| Crystal | Symmetry | System | Functional | Remark | Highest-frequency Γ mode without LO–TO splitting [cm-1] | observed |
|---|---|---|---|---|---|---|
| hexagonal CuCaP | P6_3/mmc, #194 | - | HSE06 | without LO-TO splitting | 293 | - |
| ilmenite-type ZnGeO3 | R-3 | +3% biaxial strain in the (11-20) plane | PBEsol | doubtful: a label or description may not fit the structure that was computed; without LO-TO splitting | 714 | - |
| rhombohedral CuCo3Mo2 | R-3m, #166 | - | SevenNet-l3i5 (machine-learned potential) | without LO-TO splitting | 421 | - |
| monoclinic In4NSbPAs | Cm, #8 | +1.5% uniaxial strain along [010] | r2SCAN | without LO-TO splitting | 497 | - |
| orthorhombic Mo4TaNb | Cmm2, #35 | - | PET-OMAD-S (machine-learned potential) | without LO-TO splitting | 248 | - |
| tetragonal Ga2Te5 | I4/m, #87 | -2.4% uniaxial strain along [001] | PBEsol | without LO-TO splitting | 231 | - |
| zincblende BP | - | -2.4% uniaxial strain along [001], other dimensions held | PET-MAD-S 1.6 (machine-learned potential) | without LO-TO splitting | 827 | unstrained BP (zinc blende, F-43m): highest zone-centre phonon = 794 cm⁻¹ (300 K, Raman scattering) |
| NiPtAg2O4 | P2/m | -1.5% uniaxial strain along [010] | HSE06 | without LO-TO splitting | 731 | - |
| monoclinic Co3KCs2Se6 | C2/m, #12 | +2.4% biaxial strain in the (100) plane | PBEsol | without LO-TO splitting | 264 | - |
| CsZnI3 | Cmc21 | at 3 GPa | r2SCAN | without LO-TO splitting | 209 | - |
| orthorhombic Al2GaN3 | Cmc2_1, #36 | - | PBEsol | without LO-TO splitting | 718 | - |
| orthorhombic MgCaSeS | Amm2, #38 | -2.4% uniaxial strain along [010] | HSE06 | without LO-TO splitting | 360 | - |
| tetragonal Sn2ZnY | P4/nmm, #129 | +0.5% biaxial strain in the (001) plane | HSE06 | without LO-TO splitting | 180 | - |
| tetragonal Pt2Zr2Sr | I4/mmm, #139 | - | PET-OMat-S (machine-learned potential) | without LO-TO splitting | 211 | - |
| Fe5Ge | P-3m1 | - | HSE06 | without LO-TO splitting | 307 | - |
| monoclinic MoWSnS6 | Cm, #8 | -1% uniaxial strain along [010] | rVV10 | without LO-TO splitting | 400 | - |